DFT results

## Cu3La3Sb4 (No. 220)
HSE06 hybrid DFT results
theoretical band gap: 0.5 eV

## Ti4AlSe8(100) slab (No. 216)
r2SCAN meta-GGA results
work function: 5.0 eV

## CdTe
r²SCAN+rVV10 results
largest coupling of a longitudinal thickness vibration: 0.2 %
largest longitudinal piezoelectric strain coefficient: 2.6 pC/N
largest longitudinal piezoelectric stress coefficient: 0.10 C/m²
largest transverse coefficient e31,f of a clamped film: 0.09 C/m²
largest longitudinal piezoelectric voltage coefficient: 28.0 mV m/N
largest harvesting figure e31,f²/ε: 0.1 GPa

## MgZn2P2 (P-3m1)
QSGW with the vertex results
band gap by QSGW with the vertex: 1.50 eV
least direct gap by QSGW with the vertex: 2.36 eV

## Ca2Ir3Al9 (Cmcm)
r2SCAN meta-GGA results
plasma energy in r2SCAN: 3.38 eV
resistivity at 300 K of a square wire 8 nm wide in r2SCAN: 44.5 μΩ cm
phonon-limited resistivity at 77 K by Ziman's formula: 4.73 μΩ cm
Drude lifetime of the electrons at 300 K in r2SCAN: 12.3 fs
rise of the phonon-limited resistivity with temperature at 300 K in r2SCAN: 0.381 % per K
ratio of the highest to the lowest resistivity by direction in r2SCAN: 3.00

## CdCuBaF7 (No. 14)
r²SCAN+U results
volume: 14 Å³/atom

## Cu3BaSe3 (No. 223)
r2SCAN meta-GGA results
density: 6.04 g/cm³
energy above competing phases: 14 meV/atom
cohesive energy: 3.85 eV/atom
states at Fermi level: 0.24 per eV per atom

## Ga2Fe9O12 (No. 2)
r²SCAN+U results
theoretical band gap: 1.6 eV

## MgCd2ZnSe4 (I-4)
r2SCAN meta-GGA results
volume: 26 Å³/atom

## barylite-1O (Be2BaSi2O7)
r2SCAN meta-GGA results
volume: 11 Å³/atom
lab value: volume = 11.17 Å³/atom (diffraction)

## In2Sn5Bi2 (C2/m)
r²SCAN+rVV10 results
energy of formation: 0.1 eV/atom

## Ni8Fe (No. 139)
r2SCAN meta-GGA results
energy of formation: -0.1 eV/atom

## Mo3N2 (R-3m)
rev-vdW-DF2 results
volume: 11 Å³/atom

## Y2LiSi2 (No. 127)
r2SCAN meta-GGA results
energy of formation: -0.7 eV/atom

## Sc2SiTe (No. 166)
HSE06 hybrid DFT results
density: 4.43 g/cm³
energy above competing phases: 41 meV/atom

## MgZn4Te5 (I-4), temperature: 300, mass of: Mg, mass: 65.4
Boltzmann equation in r²SCAN+rVV10, with Mg's mass set to 65.4 results
mean lattice thermal conductivity at 300 K by the Boltzmann equation in r2SCAN, with one element's mass changed: 13.19 W/(m K)
lattice thermal conductivity in its best direction at 300 K by the Boltzmann equation in r2SCAN, with one element's mass changed: 13.25 W/(m K)
lattice thermal conductivity in its worst direction at 300 K by the Boltzmann equation in r2SCAN, with one element's mass changed: 13.06 W/(m K)
ratio of the best direction's lattice thermal conductivity to the worst's at 300 K by the Boltzmann equation in r2SCAN, with one element's mass changed: 1.01
mean lattice thermal conductivity with one isotope of each element at 300 K by the Boltzmann equation in r2SCAN, with one element's mass changed: 13.56 W/(m K)
mean width of the phonons, as a share of their frequency, at 300 K by the Boltzmann equation in r2SCAN, with one element's mass changed: 1.08 %

## Sr2CaP2O8 (No. 166)
a calculation of effective masses (r²SCAN on HSE06's structure, without spin-orbit coupling) results
density-of-states mass of the electrons: 0.54 mₑ
density-of-states mass of the holes: 5.97 mₑ
mean hole mass: 3.15 mₑ
electrons' least distance to the next band, among the states near their edge: 0.63 eV
electron mass in the lightest direction: 0.50 mₑ
electron mass in the heaviest direction: 0.65 mₑ

## Ti3WN4 (Pm-3m)
r²SCAN+DMFT at 600 K with no U on the anions, paramagnetic, from the conductivity under 0.5 eV results
plasma energy of the conductivity under 0.5 eV by DMFT: 8.11 eV

## Cs6SiS4 (P63mc), wavelength: 633, thickness: 10
DFT (PBEsol) results
yellowness b*: -4
chroma C*: 6
share of sunlight that a flat surface absorbs: 83 %
transmittance of daylight through a film 10 nm thick: 87 %
width of the hyperbolic range of photon energy: 0.00 eV
contrast of the reflectance between polarisations at 633 nm: 2 points

## TiBaN2(001) slab (No. 129)
r²SCAN+rVV10 results
ionization energy: 1.9 eV

## antiperovskite Sr3SbN (No. 221)
r²SCAN+rVV10 results
shear modulus: 43 GPa
Young's modulus: 101 GPa

## Pd3B (No. 62)
r2SCAN meta-GGA results
net moment: 0.0 μB/atom

## Ca7W4O19 (C2/m)
a calculation of effective masses (r²SCAN on HSE06's structure, without spin-orbit coupling) results
holes' distance to the next band at their edge: 0.11 eV

## Sn3GaBa4 (No. 25)
r²SCAN+rVV10 results
spin polarisation of the current, negative for the minority spin: 2 %
root-mean-square Fermi velocity: 3.51 10⁵ m/s
lowest plasma frequency of any direction: 0.40 eV
resistivity times mean free path: 65.3 10⁻¹⁶ Ω m²
resistivity times mean free path, along the best axis: 44.1 10⁻¹⁶ Ω m²
resistivity times mean free path, along the worst axis: 856.7 10⁻¹⁶ Ω m²

## scheelite-type BaMoO4 (I41/a), (001) surface
r2SCAN meta-GGA results
surface energy: 0.4 J/m2

## AlTl2Ca7O2(010) slab (No. 38)
r²SCAN+rVV10 results
surface energy: 0.9 J/m2

## AlHg2CuS4 (No. 121)
r²SCAN with the gap of HSE06, with independent particles results
highest principal refractive index at 1310 nm: 2.79

## Mn2TbGe2(104) slab (No. 139)
r2SCAN meta-GGA results
surface energy: 1.2 J/m2

## Hf2PSe2 (No. 166)
r²SCAN+rVV10 results
energy of formation: -1.5 eV/atom

## Mn4Y8Ba5O21(121) slab (No. 87)
r²SCAN+U results
remark: may be polar
surface energy: 1.1 J/m2

## SmAlO3 (Pnma), (001) surface
r2SCAN meta-GGA results
surface energy: 1.8 J/m2

## SnCdAg2S4 (No. 31), temperature: 600, bands: hse06, doping: 19
Boltzmann transport with scattering in proportion to the density of states (r²SCAN's bands fitted to HSE06's, with spin-orbit coupling) results
Seebeck coefficient with 10¹⁹ electrons per cm³ at 600 K, with scattering in proportion to the density of states: -126 μV/K
Seebeck coefficient with 10¹⁹ holes per cm³ at 600 K, with scattering in proportion to the density of states: 332 μV/K